## orthorhombic Co₃Si [Cmcm], (001) surface plane
DFT-PBEsol results
surface energy σ: 2.87 J/m^2

## orthorhombic Al₂SiO₅ [Pbam], (041) surface plane
DFT-r2SCAN results
surface energy σ: 1.31 J/m^2

## trigonal CrNb₂Se₄ [P3̄m1]
r²SCAN+rVV10 results
mean atomic volume: 19.6 Å³ per atom
experiment: CrNb2Se4 (C2/m): volume = 19.17 Å³/atom (diffraction)

## Ga2Ge [Cmcm]
the learned potential PET-MAD, at its own relaxed structure and not DFT's results
equilibrium volume predicted by a machine-learned interatomic potential: 20.57 Å³ per atom
E_f (MLIP energies, MLIP-relaxed geometries): 0.037 eV atom⁻¹
machine-learned force field energy above the hull of competing phases at MLFF-optimised geometries: 40 meV atom⁻¹

## Ca3Co5AlSi6 [Imm2]
DFT-r2SCAN results
mean atomic volume: 15.3 Å³ per atom

## cubic Co₇Al [Im3̄m], compare: mixture
DFT (LDA) results
band gap calculated within the local density approximation: 0.00 eV

## BeMoN2 [R3m]
the RPA on formation and cohesion (on r²SCAN's orbitals) results
RPA-calculated E_form: -0.80 eV atom⁻¹
RPA cohesive energy: 5.57 eV atom⁻¹

## NiIn2GeO6 [P-3c1]
r²SCAN+U results
heat of formation: -1.57 eV atom⁻¹

## rhombohedral MgAl₂TiO₆ [R3]
DFT-r2SCAN results
magnetic moment: 0.00 μB per atom

## monoclinic Ta₂WO₇ [C2/c]
r²SCAN+rVV10 results
ρ_calc: 9.32 g cm⁻³
energy relative to competing phases: 86 meV atom⁻¹
crystal binding energy relative to isolated atoms: 7.25 eV atom⁻¹
DOS at E_F: 0.08 per eV per atom

## triclinic Sr₄ZrN₄ [P1̄], without spin polarization
DFT-r2SCAN results
ρ_calc: 4.65 g cm⁻³
crystal binding energy relative to isolated atoms: 4.69 eV atom⁻¹

## tetragonal TiMn₂Rh [P4/mmm]
DFT-r2SCAN results
mean atomic volume: 14.4 Å³ per atom

## monoclinic Sr₂Pb₂MnFeTaWO₁₂ [Cc]
DFT-r2SCAN results
magnetic moment: 0.00 μB per atom

## monoclinic BeZrSiO₅ [P2₁/c]
DFT-r2SCAN results
ρ_calc: 4.28 g cm⁻³
energy relative to competing phases: 126 meV atom⁻¹
crystal binding energy relative to isolated atoms: 6.71 eV atom⁻¹

## tetragonal Sr₂TiSiO₆ [P4/mmm]
DFT-r2SCAN results
ρ_calc: 5.29 g cm⁻³
energy relative to competing phases: 139 meV atom⁻¹
crystal binding energy relative to isolated atoms: 6.22 eV atom⁻¹

## orthorhombic MnAl₂BO₆ [Pnma]
DFT-HSE06 results
heat of formation: -2.68 eV atom⁻¹

## hexagonal HfTaFe₆ [P6̄m2], (0001) surface plane
DFT-r2SCAN results
surface energy σ: 2.26 J/m^2

## tetragonal Li₄ZnBeO₄ [I4̄2m]
AFQMC on cohesion (with the RPA's size correction) results
E_coh (AFQMC): 4.22 eV atom⁻¹
correlation fraction of the cohesive energy (E_coh^corr/E_coh): 34 %

## orthorhombic Cr₂MoO₆ [Pbcn]
r²SCAN+U results
elastic shear modulus: 62 GPa
Young's modulus of elasticity: 168 GPa

## monoclinic Cu₄I₃Br [Cm]
DFT-r2SCAN results
ρ_calc: 4.81 g cm⁻³
energy relative to competing phases: 11 meV atom⁻¹
crystal binding energy relative to isolated atoms: 2.83 eV atom⁻¹

## rhombohedral MgPdInSb₃ [R3m]
r²SCAN+rVV10 results
heat of formation: -0.32 eV atom⁻¹

## rhombohedral Cu₄Si₃ [R3̄m]
DFT-r2SCAN results
magnetic moment: 0.00 μB per atom

## triclinic AuSnBO₄ [P1]
r²SCAN+rVV10 results
mean atomic volume: 12.1 Å³ per atom

## tetragonal Hf₃V₂C₂ [I4/mmm]
DFT-r2SCAN results
maximum local magnetic moment: 1.56 μ_B
μ_0M: 0.00 T
magnitude of the spin polarisation of the Fermi-level density of states: 0.00 %
min(E_non-FM) − E_FM: -269.9 meV per magnetic atom